Task: estimate the r2SCAN result for Al1 Rb1 Te2 (space group C2/c, monoclinic).
Answer: effective mass of electrons 0.75 m0

Task: estimate the HSE06 result for Hf2 In1 (space group P6_3/mmc, hexagonal).
Answer: bulk elastic modulus 112 GPa

Q: What does PBEsol+D3(BJ) give for CsRbLi4AsP (space group Pmm2) (remark: doubtful)?
A: The directionally averaged hole effective mass (harmonic mean) is 0.467 m0.

Q: What does PBEsol give for Al7 C2 Ga1 O8 (space group Cm, monoclinic)?
A: The static εr is 6.5.

Task: estimate the MN15 result for magnesium sulfate (space group Cmcm, orthorhombic).
Answer: calculated band gap 9.54 eV

Q: What does RPA@r2SCAN give for wurtzite silicon carbide (B4-type starting model)?
A: The formation energy from the elements is -0.34 eV atom⁻¹.
Experiment gives SiC (phase not stated) a formation enthalpy of -65.3 kJ/mol (298 K).

Task: estimate the mBEEF result for As1 P1 S6 Sn2 (space group R3, rhombohedral) (remark: doubtful: it includes the strain energy of another functional's geometry).
Answer: formation energy from the elements -0.23 eV atom⁻¹

Q: What does HSE06 give for CuAl2-type Zr2Ni?
A: The formation energy from the elements is -0.28 eV atom⁻¹.
In experiments on it, the formation enthalpy is -93.61 kJ/mol (298 K, direct synthesis calorimetry).

Q: What does PBEsol+DMFT give for N1 Ru2 Zr1 (space group Cmmm, orthorhombic)?
A: The calculated band gap is 0.00 eV.

Q: What does TPSS give for Ga2At3 (space group I41/amd) (-0.75% biaxial strain in the (110) plane) (remark: doubtful)?
A: The density of states within about 0.2 eV of the Fermi energy is 0.149 states/eV per atom.

Q: What does r2SCAN give for Al3 In1 P4 (space group P3m1, trigonal)?
A: The lowest optical phonon frequency at Γ (imaginary shown as negative) is 61.09 cm-1.

Q: What does PET-OMAD-S (machine-learned potential) give for HfTiHg (space group P4/nmm) (on the lattice of HfTiAg)?
A: The lowest optical phonon frequency at Γ (imaginary shown as negative) is 68.58 cm-1.